Task: estimate the r²SCAN result for rhombohedral Pt3PbBiS2 in R-3m.
Answer: mean atomic volume 22.3 Å3/atom

Q: What does PBE give for monoclinic AgAlSiS4 in Pc?
A: The calculated density is 3.07 g cm⁻³, the energy relative to the most stable decomposition products is 33 meV per atom and the atomisation energy per atom is 3.95 eV atom⁻¹.

Task: estimate the PBE result for trigonal Ta2Ni6B7 in P-3.
Answer: magnetization M 0.00 Bohr magnetons per atom

Q: What does r²SCAN give for MnNiIr2 in P-6m2?
A: The magnetization M is 0.00 Bohr magnetons per atom.

Q: What does r²SCAN give for cubic Cs2AgAu in Fm-3m?
A: The formation energy per atom is -0.12 eV atom⁻¹.

Q: What does r2SCAN+rVV10 give for triclinic BiTe2Br4 in P-1?
A: The mean atomic volume is 35.1 Å3/atom.

Task: estimate the r²SCAN result for hexagonal ordered Mg0.75Cd1.25B in P-6m2.
Answer: mean atomic volume 15.2 Å3/atom

When MnS (F-43m) is measured, the volume is 21.95 Å³/atom (diffraction).
Task: estimate the PBE result for trigonal MnS in P-3m1.
Answer: mean atomic volume 23.4 Å3/atom

Task: estimate the HSE06 result for rhombohedral BiAs3 in R-3m.
Answer: calculated band-gap energy 0.00 eV

Q: What does r2SCAN+rVV10 give for Y(BH4)Br2 in Imm2?
A: The mean atomic volume is 16.8 Å3/atom.

Q: What does r²SCAN give for Th2Ni2Sn in Cmmm?
A: The mean atomic volume is 21.9 Å3/atom.

Task: estimate the r2SCAN+rVV10 result for orthorhombic RbGd2CuSe4 in Cmcm.
Answer: formation energy per atom -1.74 eV atom⁻¹